Calculated properties

[DFT (LDA)] NbMn4Al intermetallic in F-43m, cubic: magnetic moment per atom = 0.00 Bohr magnetons per atom
[GW (G0W0@HSE06)] BaGe2Br6 in C2/m, monoclinic, on the lattice of PbGe2Br6: calculated lowest direct band-gap energy E_dir = 4.038 eV
[DFT-r2SCAN] LaHg3Al in I4mm, +1% biaxial strain in the (001) plane: a-axis lattice constant = 4.678 Å, unit cell dimension c = 11.13 Å, theoretical density = 10.46 g/cm^3, mean nearest-neighbour distance = 2.783 Å, min. La–1NN distance = 3.505 Å, maximum distance from La to its first-shell neighbors = 3.724 Å
[r²SCAN+D3(BJ)-ATM] Ga5BAs6 in Pmm2, orthorhombic: calculated lowest direct band-gap energy E_dir = 0.924 eV
[DFT-HSE06] calcium orthostannate in Pbam, orthorhombic, +1.5% biaxial strain in the (001) plane: calculated lowest direct band-gap energy E_dir = 4.531 eV, energy difference ΔE with respect to the unstrained lattice = 4.803 meV/atom, mean in-plane stress (negative in compression) = 3.863 GPa; vs expt.: unstrained Ca2SnO4 (Pbam): band gap = 5.05 eV
[DSH] ordered Mg0.75Zn0.25O in Imm2, orthorhombic, at 4 GPa: calculated lowest direct band-gap energy E_dir = 6.318 eV
[PET-MAD-S 1.6 (machine-learned potential)] Ra2Mg4Se3S3 in C2: Voigt–Reuss–Hill shear modulus = 29.03 GPa, Hill-averaged Young's modulus = 72.92 GPa, maximum phonon frequency at Γ (simulation cell) = 318.1 1/cm, ΔH_mix relative to RaMg2S3 (Immm) and RaMg2Se3 (Immm) = 3.435 meV/atom, νH = 0.256, polycrystalline longitudinal elastic wave velocity vl = 4.325 km/s
[HISS+SOC] RhIn6 intermetallic in P4/mmm, tetragonal, on the lattice of NiIn6: calculated bandgap = 0.00 eV
[MS1] YAuInGa4 in P4/mmm (remark: doubtful: it includes the strain energy of another functional's geometry): enthalpy of formation = -0.42 eV per atom
[DFT (LDA)] Y4AsSb3 in Cmmm: enthalpy of formation = -1.35 eV per atom
[r²SCAN+rVV10+SOC] CsTlBr2 (cesium thallium bromide) in R-3m, rhombohedral: enthalpy of formation = -1.57 eV per atom
[DFT-r2SCAN] kesterite CZTSe, +1% biaxial strain in the (100) plane (remark: doubtful: the gap is so narrow that the bands may be crossed or inverted): calculated lowest direct band-gap energy E_dir = 0.055 eV; vs expt.: unstrained Cu2ZnSnSe4 (I-4): band gap = 1.0 eV
[PET-OMAD-S (machine-learned potential)] BeCd2ZnSe4 (beryllium cadmium zinc selenide) in R3m, rhombohedral: C44 = 18.06 GPa, νH = 0.339, polycrystalline longitudinal elastic wave velocity vl = 3.976 km/s, aggregate shear-wave velocity VS = 1.962 km/s, Debye temperature from elastic wave velocities = 228.2 K
[GAM] KLiGa2S4 (potassium lithium gallium sulfide) in I-4, tetragonal: enthalpy of formation = -0.88 eV per atom
[DFT-PBEsol] LaSi2TaO8 in I-4, tetragonal: C13 = 144.8 GPa, C33 = 267.2 GPa, C44 = 36.29 GPa, νH = 0.357, polycrystalline longitudinal elastic wave velocity vl = 6.742 km/s, aggregate shear-wave velocity VS = 3.176 km/s
[DFT-PBEsol] YAlWO6 (yttrium aluminum tungsten oxide) in P312, trigonal: static dielectric constant = 23.8
[DFT-HSE06] PdCuAsS in P4/nmm, tetragonal: average volume per atom = 21.1 A^3/atom
[DFT-HSE06] La3Bi6SbAs2 in C2/m, +0.5% biaxial strain in the (010) plane: calculated bandgap = 0.00 eV
[DFT-HSE06] RbO3Cl in R3m, rhombohedral (remark: doubtful: it relaxed to a cell whose proportions differ from the given one's by over 8%): calculated bandgap = 7.29 eV
[DFT-r2SCAN] La2W4SiGe3C2 in I4mm, tetragonal, +1.6% uniaxial strain along [110], other dimensions held: mean density of states in a window of roughly ±0.4 eV centred on EF = 0.407 states/eV per atom, energy difference ΔE with respect to the unstrained lattice = 5.342 meV/atom, uniaxial stress (tension positive) = 6.230 GPa
[LAK] ordered Sc0.5Al0.5N in C2/m, monoclinic, +1% uniaxial strain along [100]: calculated lowest direct band-gap energy E_dir = 2.317 eV
[DFT-PBEsol] AgCuIn2Se4 (silver copper indium selenide) in I-42m, tetragonal: lowest q = 0 optical phonon frequency ν_opt (minus sign if imaginary) = 38.87 1/cm, isotropic average of the lattice thermal conductivity tensor at room temperature = 2.696 W m⁻¹ K⁻¹, 300 K lattice thermal conductivity (LTC) transverse to the c axis = 2.868 W m⁻¹ K⁻¹, average lattice thermal conductivity of the isotopically pure crystal at room temperature = 2.710 W m⁻¹ K⁻¹
[MEAM (force field)] rock-salt niobium(IV) carbide in Fm-3m, cubic, +5.4% shear strain between [110] and [001]: energy difference ΔE with respect to the unstrained lattice = 18.41 meV/atom, shear component of the stress tensor = 9.080 GPa
[DFT-r2SCAN] Zr8AgAuIn2 in C2/m, +2% biaxial strain in the (001) plane: average volume per atom = 22.0 A^3/atom